According to DFT (r2SCAN), hexagonal HfZnNiAl (P63mc) has a crystal density of 9.058 g/cm³, a mean nearest-neighbour distance of 2.540 Å, a unit cell dimension a of 4.195 Å, a c lattice constant of 7.927 Å and a Zn-site bond length averaged over the 11 nearest neighbours of 2.696 Å. In experiments on TiN (Fm-3m), the plasma energy is 7 eV. At the DFT (r2SCAN) level, rhombohedral TiN (R3m) shows a DOS near E_F (about ±0.2 eV) of 0.188 states/eV per atom, an average band velocity magnitude at E_F of 2.669 10⁵ m/s, a directionally averaged bare plasma frequency of 1.756 eV, a bare in-plane plasma frequency ω_p,ab of 1.852 eV, a Drude plasma energy ħω_p along the c axis of 1.547 eV and a direction-averaged ρλ of 43.01 10⁻¹⁶ Ω m². At the hybrid DFT (HSE06) level, orthorhombic WAsO4 (Amm2) shows a volume per atom of 15.6 Å³ per atom. At the DFT (r2SCAN) level, tetragonal Ga4SiO4 (I-4) shows a volume per atom of 15.5 Å³ per atom. According to GAM, HgIn4Sb4Se (R3m) has a volume per atom of 37.6 Å³ per atom. According to DFT (LDA), Hf2RuZn (Fm-3m) has a computed E_gap of 0.00 eV. At the DFT (r2SCAN) level, tetragonal Zn5Cu4 (I4/mmm) (pressure: 12 GPa) shows a DOS near E_F (about ±0.2 eV) of 0.197 states/eV per atom. At the hybrid DFT (HSE06) level, tetragonal Ta4Ru3Al (P4/mmm) shows a DOS near E_F (about ±0.2 eV) of 0.460 states/eV per atom. According to DFT (PBEsol), Ru3NiAl4 (Pmmm) has a ρ(300 K) of 10.7 micro-ohm cm. According to MACE-MPA-0 (machine-learned potential), hexagonal Fe3PbSn2 (P6/mmm) (remark: not the ground state) has a wavenumber of the lowest-lying optical phonon at the Brillouin zone centre (negative if imaginary) of 66.66 1/cm. In experiments on unstrained ZnTe (F-43m), the band gap is 2.26 eV. According to RS-DDH, ZnTe ([110]–[001] shear strain: +4.5%) has a computed E_gap of 1.97 eV. According to hybrid DFT (HSE06), InGa2PSb2 (P3m1) (on the lattice of InGa2PAs2) has a DOS near E_F (about ±0.2 eV) of 0.042 states/eV per atom.